Simulation summary

Compound, Symmetry, Case, lab value, Functional, Result
Ba2F2BrI, P4mm, -, -, hybrid DFT (HSE06), lattice constant a 4.548 Å; lattice constant c 8.149 Å
In2Ga2As3Sb, Cm, -, -, DFT (r2SCAN), lattice constant a 14.17 Å; lattice constant b 4.242 Å; lattice constant c 7.363 Å; density 5.454 g/cm³; mean distance to the nearest neighbour 2.555 Å; β of the conventional cell 99.97 °
cubic BaMoO3, -, "tellurium atom occupying a molybdenum lattice site, site fraction 1/8", -, DFT (r2SCAN), lattice constant a 4.074 Å; change in volume per atom 2.721 %
ZrNbCN, Pmm2, "Se substituting for N (next to 4 Nb and 2 Zr), 1 in 8", -, DFT (r2SCAN), lattice constant a 3.262 Å; lattice constant b 4.609 Å; lattice constant c 6.529 Å; mean distance from the doped site to its 6 nearest neighbours 2.558 Å; change in volume per atom 4.614 %
MgHf2Pt4Zn, R-3m, -, -, DFT (r2SCAN), lattice constant a 4.552 Å; lattice constant c 22.26 Å; density 15.30 g/cm³; mean distance to the nearest neighbour 2.770 Å; shortest distance between two atoms 2.763 Å
1T-VSe2, -, "lead atom occupying a vanadium lattice site, doped with 11.1% lead", -, rVV10, lattice constant a 3.514 Å; lattice constant c 6.053 Å; mean distance from the doped site to its 6 nearest neighbours 2.815 Å; change in volume per atom 3.780 %
SrGa2B2O7, Cmcm, -, "a = 11.726, b = 8.374, c = 5.706 Å (single crystal, single-crystal X-ray diffraction, on the paper's own axes)", hybrid DFT (HSE06), lattice constant a 11.75 Å; lattice constant b 8.360 Å; lattice constant c 5.745 Å
CdZn3S3Se, Pma2, "aluminum atom occupying a cadmium lattice site, site fraction 1/4", -, DFT (r2SCAN), lattice constant a 7.894 Å; lattice constant b 7.884 Å; lattice constant c 5.575 Å; mean distance from the doped site to its 4 nearest neighbours 2.324 Å; change in volume per atom -0.030 %
ZrVB4, P6/mmm, -, -, DFT (r2SCAN), lattice constant a 3.078 Å; lattice constant c 6.582 Å
Ti3Ni4, R-3, "zirconium atom occupying a titanium lattice site, site fraction 1/12", -, DFT (r2SCAN), lattice constant a 11.24 Å; lattice constant c 5.017 Å; mean distance from the doped site to its 10 nearest neighbours 2.709 Å; change in volume per atom 1.704 %
AuCu4Sn3, Pmm2, "platinum atom occupying a gold lattice site, site fraction 1/4", -, DFT (r2SCAN), lattice constant a 4.248 Å; lattice constant b 4.976 Å; lattice constant c 6.798 Å; mean distance from the doped site to its 6 nearest neighbours 2.636 Å; change in volume per atom -0.403 %
RuCo5Al6, Cmmm, -, -, DFT (r2SCAN), lattice constant a 4.034 Å; lattice constant b 12.11 Å; lattice constant c 5.714 Å
Sc2Pd, Fd-3m, "zirconium atom occupying a scandium lattice site (14-fold site), site fraction 1/16", -, DFT (r2SCAN), lattice constant a 12.45 Å; mean distance from the doped site to its 2 nearest neighbours 2.812 Å; change in volume per atom 0.073 %
Rb2K2CdP2, R-3m, "Sr substituting for Rb, 1 in 8", -, DFT (r2SCAN), lattice constant a 5.804 Å; lattice constant c 27.17 Å; mean distance from the doped site to its 9 nearest neighbours 3.527 Å; change in volume per atom -1.548 %
Ti, C2/m, "Ta substituting for Ti (site 1 of 2), 1 in 36", -, DFT (r2SCAN), lattice constant a 5.077 Å; lattice constant b 2.927 Å; lattice constant c 7.220 Å; mean distance from the doped site to its 12 nearest neighbours 2.912 Å; change in volume per atom 0.158 %
MgZnSSe, R3m, -, -, DFT (r2SCAN), lattice constant a 4.008 Å; lattice constant c 19.59 Å; density 3.670 g/cm³; mean distance to the nearest neighbour 2.394 Å; shortest distance between two atoms 2.338 Å